With HSE06, we obtain for Y4SiSbTe2 (space group P2/m) a N(E) within ~0.4 eV of EF of 0.247 states/eV per atom.

With PBEsol, we obtain for the (100) facet of tetragonal calcium zinc gallium silicide CaZn₂GaSi (space group I4̄m2, No. 119) (8.0-Å-thick slab) an E_surf of 0.90 J m-2.

Calculations on neutral Al on the Sb site (Al_Sb) (site 2 of 3) in trigonal In₂Al₄As₃Sb₃ (space group P3m1, No. 156) (supercell size: 48 atoms, reference: pure elements) with r²SCAN (remark: doubtful: it includes the strain energy of another functional's geometry) yield a defect formation enthalpy ΔHf of 2.39 eV.

Calculations on a neutral vacant Cu site (Va_Cu) (10-fold site) in rhombohedral LaNiCu₂ intermetallic (space group R3m, No. 160) (supercell of 32 atoms) with PBEsol yield a N(E) within ~0.4 eV of EF of 0.606 states/eV per atom.

Calculations on a neutral vacant Hf site (Va_Hf) (next to 7 Hf, 4 Ni and 4 Ta) in orthorhombic Hf₃TaNi₂ intermetallic (space group Fmm2, No. 42) (supercell size: 36 atoms, reference: pure elements) with MACE-MPA-0 (machine-learned potential) yield a defect formation enthalpy ΔHf of 2.33 eV.

With PBEsol, we obtain for the (001) facet of monoclinic Pd₈AuZn₂ intermetallic (space group C2/m, No. 12) (17.8-Å-thick slab) an E_vac − EF of 4.75 eV.

With r²SCAN, we obtain for neutral Ni on the Ga site (Ni_Ga) (4-fold site) in tetragonal La₂Ni₄InGa₃ intermetallic (space group P4̄m2, No. 115) (supercell of 30 atoms) a N(E) within ~0.4 eV of EF of 0.746 states/eV per atom.

With r²SCAN, we obtain for Sc2Pd2Sn (space group P4/mbm) a N(E) within ~0.2 eV of EF of 0.486 states/eV per atom.

With HSE06, we obtain for a (100)-cut slab of barium titanium nickel arsenide BaTiNiAs₂ (≈12 Å thick, Ti → Zr substitution at the outermost Ti sites) (remark: doubtful) an ionisation energy of 3.91 eV.

With PBEsol, we obtain for a neutral native W interstitial (Wᵢ) in trigonal tantalum niobium tungsten carbide Ta₂NbWC₂ (space group P3m1, No. 156) (supercell of 24 atoms) a N(E) within ~0.4 eV of EF of 0.416 states/eV per atom.

With r2SCAN+D4, we obtain for In at the Ga position (In_Ga) (site 3 of 4) in monoclinic Ga₈PAs₇ (space group P2, No. 3) (site fraction 1/16) an energy of substitution of 0.31 eV.

Calculations on the (001) facet of orthorhombic hafnium tantalum germanide Hf₂TaGe₆ (space group C222, No. 21) (20.7-Å-thick slab) with r2SCAN+SOC yield a N(E) within ~0.2 eV of EF of 0.369 states/eV per atom.

With r2SCAN+SOC, we obtain for monoclinic La₄Pd₂Ag₅ intermetallic (space group P2/m, No. 10) (remark: doubtful: it includes the strain energy of another functional's geometry) an E_f of -0.43 eV per atom.

With r²SCAN, we obtain for C40 titanium disilicide (space group P6₂22, No. 180) an E_f of -0.51 eV per atom. In the lab, TiSi2 (Fddd) shows a formation enthalpy of -170.9 kJ/mol (powder, high-temperature calorimetry).

Calculations on La at the Sc position (La_Sc) (12-fold site) in monoclinic Sc₃AsTe (space group P2₁/m, No. 11) (site fraction 1/18) with HSE06 yield a N(E) within ~0.4 eV of EF of 0.562 states/eV per atom.

With BLYP+D3, we obtain for a 2D slab of monoclinic aluminum thiophosphate (space group C2/m, No. 12) (thickness of 2 layers) a conduction band minimum below the vacuum level of 3.38 eV.